MnNi$_{5}$, thin film exposing the (10$\bar{1}$0) face, t$_{film}$ ≈ 7 Å, surface ∥ parent {11-20}_hex by HISS => density of states within about 0.2 eV of the Fermi level 0.192 states/eV per atom, spin polarisation near the Fermi level 4.44 %, largest spin moment on one atom 4.082 μB
rhombohedral chromic chloride by rev-vdW-DF2 => largest spin moment on one atom 2.842 μB [experimental value: ordered moment = 2.86 μB (for Cr, at 5.5 K, by neutron diffraction, on a single crystal)]